PET-OMat-S (machine-learned potential) run on Nb2AlN3 in C2/m finished: volume per atom = 10.2 Å³/atom
DFT (PBEsol) run on ferroelectric lithium tantalate in R3c, rhombohedral finished: volume per atom = 10.5 Å³/atom; vs expt.: volume 10.56 Å³/atom (diffraction)
SevenNet-l3i5+D3(BJ) (machine-learned potential) run on PAsO4 in Pnma finished: volume per atom = 12.6 Å³/atom; vs expt.: volume 12.71 Å³/atom (diffraction)
PBE+D3(BJ) run on rhombohedral Cd₂GeSiO₆ in R3, rhombohedral finished: volume per atom = 11.1 Å³/atom
r2SCAN meta-GGA run on rhombohedral Al₄Cd₂S₇O in R3m, rhombohedral finished: volume per atom = 18.1 Å³/atom
r2SCAN meta-GGA run on monoclinic Hg₇S₂Te₅ in Cm, monoclinic finished: volume per atom = 32.6 Å³/atom
MACE-MPA-0 (machine-learned potential) run on orthorhombic WGeSi in Fmm2, orthorhombic finished: volume per atom = 14.4 Å³/atom
PET-OMat-S (machine-learned potential) run on Pb3Sn2Se2S3 in C2/m finished: volume per atom = 27.4 Å³/atom
PET-OMAD-S (machine-learned potential) run on cubic Cd₄SeS₃ in P4̄3m, cubic finished: volume per atom = 25.5 Å³/atom
DFT (PBEsol) run on rhombohedral Cd₅S₃SeTe in R3m, rhombohedral finished: volume per atom = 27.2 Å³/atom
MACE-MPA-0 (machine-learned potential) run on triclinic GaIn₅As₄N₂ in P1, triclinic finished: volume per atom = 23.1 Å³/atom
DFT (PBE) run on monoclinic SnGeSi₂O₈ in C2, monoclinic finished: volume per atom = 16.2 Å³/atom
DFT (PBEsol) run on orthorhombic PtZrGe₂ in Pmn2₁, orthorhombic finished: volume per atom = 17.4 Å³/atom
MACE-MPA-0+D3(BJ) (machine-learned potential) run on monoclinic gallium niobate (GaNbO₄) in C2/m, monoclinic finished: volume per atom = 12.8 Å³/atom; vs expt.: GaNbO4 (C2): volume 12.59 Å³/atom (diffraction)
SevenNet-0 (machine-learned potential) run on Zr4CN3 in C2/m finished: volume per atom = 12.5 Å³/atom
PET-MAD-S 1.6 (machine-learned potential) run on monoclinic Al₄As₂PSb in Pm, monoclinic finished: volume per atom = 23.9 Å³/atom
DFT (PBE) run on orthorhombic VWO₄ in Pmn2₁, orthorhombic finished: volume per atom = 10.8 Å³/atom
PET-MAD-S 1.6 (machine-learned potential) run on rhombohedral In₂CTe in R3m, rhombohedral finished: volume per atom = 24.8 Å³/atom
PET-OMAD-S (machine-learned potential) run on monoclinic PbTaScGe₃ in C2, monoclinic finished: volume per atom = 18.4 Å³/atom
DFT (PBEsol) run on orthorhombic SnZrHf₂O₈ in Pmmm, orthorhombic finished: volume per atom = 12.4 Å³/atom
DFT (PBEsol) run on aluminum arsenide (AlAs) finished: volume per atom = 22.9 Å³/atom; vs expt.: volume 22.67 Å³/atom (diffraction)
SevenNet-l3i5 (machine-learned potential) run on cubic Cu₄OS in P4̄3m, cubic finished: volume per atom = 16.2 Å³/atom
DFT (PBEsol) run on 2H-barium cobaltite in P6₃/mmc, hexagonal finished: volume per atom = 12.9 Å³/atom; vs expt.: BaCoO3 (P-6m2): volume 13.11 Å³/atom (diffraction)
DFT (PBE) run on IrCuAl3 in P3m1 finished: volume per atom = 15.6 Å³/atom
DFT (PBEsol) run on orthorhombic VHfO₄ in F222, orthorhombic finished: volume per atom = 12.2 Å³/atom
DFT (PBEsol) run on fcc lead finished: volume per atom = 29.8 Å³/atom; vs expt.: volume 30.33 Å³/atom (diffraction)
DFT (PBEsol) run on chalcopyrite cadmium tin arsenide in I4̄2d, tetragonal finished: volume per atom = 28.0 Å³/atom
SevenNet-l3i5 (machine-learned potential) run on HfMoN2O2 in C2/m finished: volume per atom = 14.8 Å³/atom
PBE+D3(BJ) run on monoclinic ZnSn₇O₈ in Cm, monoclinic finished: volume per atom = 17.4 Å³/atom
PET-OMat-S+D3(BJ) (machine-learned potential) run on rhombohedral antimony sulfide (Sb₂S₃) in R3̄m, rhombohedral finished: volume per atom = 23.9 Å³/atom; vs expt.: Sb2S3 (Pnma): volume 24.41 Å³/atom (diffraction)
DFT (PBEsol) run on tetragonal AlInSb₂ in I4̄2d, tetragonal finished: volume per atom = 31.8 Å³/atom
MACE-MPA-0+D3(BJ) (machine-learned potential) run on rhombohedral Zn₃Cd₂S₃Se₂ in R3m, rhombohedral finished: volume per atom = 23.1 Å³/atom